compound, symmetry, case, theory, remark, result, lab value
BaSr2MgTe4, Imma, -, r2SCAN, -, volume per atom 36.7 Å^3/atom, -
β-manganese pyrovanadate, -, under biaxial strain of -1.6% in the (001) plane, HSE06, -, longest center-to-vertex distance in the Mn coordination polyhedron 2.285 Å; strain perpendicular to the (001) plane 1.592 %, -
LuMn6Se8, Fm-3m, -, PBEsol, not the ground state, net magnetic moment μ 1.69 Bohr magnetons per atom, -
chromium(III) selenide, #163, under biaxial strain of +3% in the (0001) plane, PET-OMat-S (machine-learned potential), -, volume per atom 21.3 Å^3/atom, unstrained Cr2Se3 (R-3): volume = 19.49 Å³/atom (diffraction)
C30H12O4, #2, under 4 GPa, HLE17, -, computed band gap 1.40 eV, "C30H12O4 (P-1): optical gap = 2.2 eV (film, UV-vis absorption onset)"
seleninyl fluoride, #29, -, revTPSS, doubtful: it includes the strain energy of another functional's geometry, formation energy per atom -1.30 eV/atom, -
NiAu2, #12, -, HSE06, doubtful: it includes the strain energy of another functional's geometry, formation energy per atom -0.02 eV/atom, -
ZrAu3, #59, under biaxial strain of +3% in the (010) plane, PBEsol, -, density of electronic states g(E) within roughly 0.2 eV on either side of the Fermi level 0.524 states/eV per atom; strain energy 20.51 meV atom⁻¹; average of the two in-plane principal stresses (tension taken as positive) 6.013 GPa, -
Hf3PdCoAgAl3, #174, -, PBEsol, -, density of electronic states g(E) within roughly 0.2 eV on either side of the Fermi level 0.441 states/eV per atom, -
Cd6TeS5, #157, -, r2SCAN, -, wavenumber of the lowest-lying optical phonon at the Brillouin zone centre (negative if imaginary) 38.83 1/cm, -
Ni5In3, Cmmm, -1.6% biaxial strain in the (010) plane, r2SCAN, -, volume per atom 13.7 Å^3/atom, -
Pb3Si4C3, #160, -, r2SCAN, -, formation energy per atom 0.74 eV/atom, -